Computed values

1. InAl2PAs2 [I-4m2, no. 119], -0.75% biaxial strain in the (001) plane: r²SCAN hole mass (harmonic mean over directions) 0.249 m_e
2. NbWSi4 [P4/mmm, no. 123]: LDA density of states within about 0.2 eV of the Fermi level 0.235 states/eV per atom
3. B2 IrAl [Pm-3m], -0.5% biaxial strain in the (001) plane: r²SCAN phonon-limited resistivity at 300 K 3.3 μΩ cm
4. MgGeN2 [P3m1]: PBEsol (remark: doubtful: the gap is so narrow that the bands may be inverted) electron effective mass 0.11 electron masses
5. indium monotelluride-II: PBEsol+SOC density of states within about 0.2 eV of the Fermi level 0.456 states/eV per atom, mean Fermi velocity 10.10 10⁵ m/s
6. zircon-type lutetium orthophosphate [I4_1/amd, no. 141], at 3 GPa: PBE volume 11.7 Å³ per atom; vs lab value: LuPO4 (I41/amd) at ambient pressure: volume = 11.45 Å³/atom (diffraction)
7. RhRu3 [P-6m2, no. 187]: LDA volume 13.1 Å³ per atom
8. HfNbN [P4/nmm, no. 129]: PET-OMat-S (machine-learned potential) bulk modulus 210 GPa
9. Hf2TiN3 [P-3m1, no. 164]: PET-OMAD-S (machine-learned potential) (remark: without LO-TO splitting) highest zone-center phonon 559 cm⁻¹
10. cubic perovskite cesium calcium fluoride [Pm-3m, no. 221]: PBE+D3 (remark: doubtful) calculated band gap 7.06 eV
11. L12 Au3Pd: LDA volume 15.9 Å³ per atom
12. B2NAs [P-4m2, no. 115], at 3 GPa: PET-OMat-S (machine-learned potential) volume 9.6 Å³ per atom
13. CuPt-ordered In2PAs: PET-OMAD-S (machine-learned potential) volume 26.8 Å³ per atom
14. alpha-cristobalite SiO2 [P41212], at 3 GPa: PET-OMAD-S (machine-learned potential) shear modulus (Hill average) 38.01 GPa, Young's modulus (Hill average) 78.25 GPa, elastic constant C11 68.79 GPa, elastic constant C12 17.76 GPa, elastic constant C13 7.81 GPa, elastic constant C33 50.26 GPa; vs lab value: SiO2 (P41212) at ambient pressure: C13 = -4.4 GPa (single crystal, Brillouin scattering), C33 = 42.4 GPa (single crystal, Brillouin scattering); SiO2 (P43212) at ambient pressure: shear modulus = 39.1 GPa (Hill average of Brillouin-scattering elastic constants), C11 = 59.4 GPa (Brillouin scattering), C12 = 3.8 GPa (Brillouin scattering); SiO2 (low cristobalite, P41212) at ambient pressure: Young's modulus = 65 GPa (296 K)
15. GaB2N2P [P3m1]: r2SCAN0 calculated band gap 2.45 eV
16. gallium(III) phosphide, at 0.5 GPa: PBEsol electron effective mass 0.30 electron masses; vs lab value: GaP (F-43m): electron mass = 0.25 m_e (n-type, cyclotron mass, B along [100], pulsed-field cyclotron resonance)
17. SnZn2O3 [I4/mmm, no. 139]: r²SCAN formation energy -1.08 eV per atom
18. CoCuAl2 [Fm-3m]: r²SCAN volume 12.1 Å³ per atom
19. MgCaO2 [R-3m, no. 166]: GW (G0W0 from PBE) calculated smallest direct gap 6.410 eV
20. Cd3PbF8 [Pm-3m, no. 221]: PBEsol static dielectric constant 10.9
21. tetragonal germanium oxide, +1.5% biaxial strain in the (100) plane: PBEsol bulk modulus 215 GPa; vs lab value: GeO2 (rutile type, P42/mnm): bulk modulus = 265 GPa (K' fixed at 4, high-pressure X-ray diffraction)
22. C54 titanium disilicide: LAK density of states within about 0.2 eV of the Fermi level 0.341 states/eV per atom
23. AgAl3 [Cmmm, no. 65]: EAM (force field) volume 16.7 Å³ per atom
24. ZrWC2 [P-6m2]: PBEsol phonon-limited resistivity at 300 K 23.4 μΩ cm
25. TiNbC2 [P4/mmm]: PET-OMAD-S (machine-learned potential) formation energy -0.82 eV per atom
26. NbAl [I4_1/amd, no. 141]: PBEsol elastic constant C13 100.5 GPa, elastic constant C33 253.1 GPa, elastic constant C44 66.84 GPa, Poisson's ratio (Hill average) 0.323
27. WMoC [I-4m2, no. 119]: SevenNet-l3i5 (machine-learned potential) volume 12.6 Å³ per atom
28. rock-salt CaS [Fm-3m], at 2 GPa: PET-OMAD-S (machine-learned potential) (remark: without LO-TO splitting) highest zone-center phonon 245 cm⁻¹; vs lab value: CaS (Fm-3m) at ambient pressure: highest zone-centre phonon = 232 cm⁻¹ (infrared spectroscopy)
29. calcia: HSE06+D3(BJ) calculated band gap 5.32 eV; vs lab value: band gap = 7.0 eV
30. VNb3N4 [P-6m2, no. 187]: r²SCAN density of states within about 0.2 eV of the Fermi level 0.108 states/eV per atom
31. rhombohedral perovskite lanthanum aluminum oxide: HSE06@PBE calculated band gap 5.94 eV; vs lab value: band gap = 5.6 eV (perovskite)
32. cubic ruthenium diselenide: PBEsol lattice constant a 5.919 Å, density 8.296 g/cm³, mean distance to the nearest neighbour 2.461 Å, shortest distance from Ru to its first shell of neighbours 2.461 Å, longest distance from Ru to its first shell of neighbours 2.461 Å; vs lab value: a = 5.92 Å (C2 (pyrite type)), density = 8.25 g/cm³ (pyrite)